Computed values

CdFe2O4 [I41/amd] / DFT-PBEsol (remark: without LO-TO splitting) / top optical phonon 615 cm-1; vs measured: CdFe2O4 (Fd-3m): highest zone-centre phonon = 644 cm⁻¹ (powder, Raman)